GGA-PBE run on Ge₂N₂O (space group Imm2, orthorhombic), +3% uniaxial strain along [010], other dimensions held finished: average nearest-neighbor distance ⟨dNN⟩ = 1.815 angstrom, distance from germanium to the closest atom in its first coordination shell = 1.792 angstrom, longest Ge–neighbour distance in the first coordination sphere = 1.875 angstrom
GGA-PBE run on NbTa₂P₃ (space group P6̄2m, hexagonal) (remark: doubtful: it includes the strain energy of another functional's geometry) finished: formation energy = -1.00 eV atom⁻¹
SevenNet-l3i5+D3(BJ) (machine-learned potential) run on Zn2HfPbO6 (space group R3) finished: formation energy = -1.88 eV atom⁻¹
GGA-PBEsol run on ordered Ge₀.₅Si₀.₅O₂ (space group Cmmm, orthorhombic), -1% uniaxial strain along [001] (remark: without LO-TO splitting) finished: highest optical phonon frequency at Γ = 882 cm-1
HSE06@PBE run on AlB₇N₈ (space group Fmm2, orthorhombic) finished: computed direct band gap = 5.122 eV
GGA-PBEsol run on PtZrSi (space group F4̄3m, cubic) finished: formation energy = -1.06 eV atom⁻¹
LDA run on PaC (space group Fm-3m) finished: N(E) within ~0.2 eV of EF = 0.816 states/eV per atom, average Fermi velocity = 4.833 10⁵ m/s
WC run on rock-salt gallium(III) nitride (space group Fm3̄m, cubic) finished: Poisson's ratio νH in the Hill approximation = 0.222, vL (polycrystal) = 7.956 km s⁻¹, speed of sound (shear waves, polycrystal) = 4.756 km s⁻¹, ΘD (elastic) = 736.5 K; vs expt.: GaN (P63mc): longitudinal speed of sound 7.8 km/s (from the single-crystal elastic constants), transverse speed of sound 4.44 km/s (from the single-crystal elastic constants), Debye temperature 600 K (298 K); GaN (wurtzite, P63mc): Poisson's ratio 0.23
PET-OMat-S (machine-learned potential) run on PtNiGeSi (space group P21) finished: cell volume per atom = 14.4 A^3/atom
GGA-PBE run on ordered Mg₀.₅Cd₀.₂₅Zn₀.₂₅O (space group Pm, monoclinic) finished: average electron effective mass = 0.25 m_e
GGA-PBE run on Sn₂NiCu₂Ag₃ (space group Pm, monoclinic), -2.25% biaxial strain in the (001) plane finished: longest Cu–neighbour distance in the first coordination sphere = 3.174 angstrom, lattice strain perpendicular to the (001) planes = 3.458 %
GGA-PBE run on ordered Mg₀.₁₂₅Cd₀.₂₅Zn₀.₆₂₅Se (space group P3m1, trigonal) finished: hole effective mass (harmonic mean over directions) = 0.363 m_e